PBEsol run on YHf2Zr (P-6m2), at 0.5 GPa finished: average DOS within approximately ±0.2 eV of the Fermi level = 0.912 states/eV per atom, ⟨v_F⟩ = 2.678 10⁵ m/s
PBE run on HfZr3C4 (hafnium zirconium carbide) (P4/mmm) finished: average DOS within approximately ±0.2 eV of the Fermi level = 0.144 states/eV per atom
PBEsol run on Co2PtNi intermetallic (Pmmm) finished: average DOS within approximately ±0.2 eV of the Fermi level = 1.101 states/eV per atom, ⟨v_F⟩ = 2.877 10⁵ m/s, spin polarization near the Fermi level = -70.17 %, maximum local spin moment = 1.780 μB
r2SCAN run on A15 trivanadium silicide, +0.5% biaxial strain in the (111) plane finished: average DOS within approximately ±0.2 eV of the Fermi level = 1.428 states/eV per atom, E_strain = 0.459 meV atom⁻¹, mean in-plane normal stress in the tension-positive convention = 1.305 GPa
PBE+D3 run on SnSi3C2Ge2 (Pmm2), +2.4% biaxial strain in the (100) plane finished: average DOS within approximately ±0.2 eV of the Fermi level = 0.230 states/eV per atom
r2SCAN run on Ta3Sn (Pm-3n) finished: average DOS within approximately ±0.2 eV of the Fermi level = 1.075 states/eV per atom
PBEsol run on HfCoSi (hafnium cobalt silicide) (F-43m) finished: average DOS within approximately ±0.2 eV of the Fermi level = 1.445 states/eV per atom, ⟨v_F⟩ = 1.724 10⁵ m/s, spin polarization near the Fermi level = -24.90 %, arithmetic mean of the Voigt and Reuss shear moduli = 50.16 GPa, E_VRH = 136.7 GPa, C11 = 265.3 GPa
PBEsol run on Mn2NBr (P3m1), on the lattice of Co2NBr finished: average DOS within approximately ±0.2 eV of the Fermi level = 0.738 states/eV per atom, spin polarization near the Fermi level = 69.26 %
AM05 run on CoMo intermetallic (Pm-3m), on the lattice of WMo finished: average DOS within approximately ±0.2 eV of the Fermi level = 1.665 states/eV per atom, spin polarization near the Fermi level = -18.69 %, maximum local spin moment = 1.673 μB
PBEsol run on W2MoPd3Si3 (tungsten molybdenum palladium silicide) (I4mm), on the lattice of W2MoGe3Si3 finished: average DOS within approximately ±0.2 eV of the Fermi level = 0.892 states/eV per atom
LDA run on Nb3Mo3AgAl intermetallic (Pmm2), +1.2% uniaxial strain along [010] finished: average DOS within approximately ±0.2 eV of the Fermi level = 1.084 states/eV per atom
LDA run on TaMoS4 (tantalum molybdenum sulfide) (P-6m2), +2.25% shear strain between [1-100] and [11-20] finished: average DOS within approximately ±0.2 eV of the Fermi level = 0.392 states/eV per atom, E_strain = 2.211 meV atom⁻¹, shear stress = 1.794 GPa
WC run on WAs (I41md) finished: average DOS within approximately ±0.2 eV of the Fermi level = 0.633 states/eV per atom, ⟨v_F⟩ = 4.109 10⁵ m/s
PBE run on TiNiCuAl (P4mm), +2.4% biaxial strain in the (001) plane, other dimensions held (remark: doubtful) finished: average DOS within approximately ±0.2 eV of the Fermi level = 0.802 states/eV per atom
PBE run on TiPdSi2 (Pmn21), -0.5% uniaxial strain along [001] finished: average DOS within approximately ±0.2 eV of the Fermi level = 0.419 states/eV per atom
PBEsol run on silver chromium diselenide (R3m), on the lattice of AgCrS2 finished: average DOS within approximately ±0.2 eV of the Fermi level = 0.186 states/eV per atom, ⟨v_F⟩ = 2.555 10⁵ m/s, spin polarization near the Fermi level = 7.96 %, maximum local spin moment = 2.736 μB; vs lab value: unstrained AgCrSe2 (layered R3m, ordered Ag): ordered moment = 2.58 μB (for Cr, 1.5 K, neutron powder diffraction)
SCAN run on TiVS4 (titanium vanadium sulfide) (P-3m1), -2.4% biaxial strain in the (0001) plane finished: average DOS within approximately ±0.2 eV of the Fermi level = 0.268 states/eV per atom, spin polarization near the Fermi level = 6.85 %, maximum local spin moment = 0.975 μB
PBE run on hexagonal lutetium disilicide, +0.5% biaxial strain in the (0001) plane finished: average DOS within approximately ±0.2 eV of the Fermi level = 0.537 states/eV per atom, ⟨v_F⟩ = 6.982 10⁵ m/s, E_strain = 0.346 meV atom⁻¹, mean in-plane normal stress in the tension-positive convention = 0.854 GPa
WC run on ThZn2 (P6/mmm), +1.2% shear strain between [1-100] and [11-20] finished: average DOS within approximately ±0.2 eV of the Fermi level = 1.104 states/eV per atom
BLYP run on TiN (P63/mmc), +2% uniaxial strain along [11-20] finished: average DOS within approximately ±0.2 eV of the Fermi level = 0.531 states/eV per atom
r2SCAN run on ZnCdO2 (P4/mmm) finished: average DOS within approximately ±0.2 eV of the Fermi level = 0.046 states/eV per atom
PBE run on HfTi2ZrN4 (P3m1), at 4.5 GPa finished: average DOS within approximately ±0.2 eV of the Fermi level = 0.336 states/eV per atom
PBEsol run on body-centered tetragonal elemental tin (I4/mmm), -1.2% biaxial strain in the (110) plane finished: average DOS within approximately ±0.2 eV of the Fermi level = 0.515 states/eV per atom, ⟨v_F⟩ = 15.55 10⁵ m/s, mean in-plane normal stress in the tension-positive convention = -0.970 GPa
r2SCAN run on TaWSSe3 (P3m1), -1% uniaxial strain along [11-20] finished: average DOS within approximately ±0.2 eV of the Fermi level = 0.420 states/eV per atom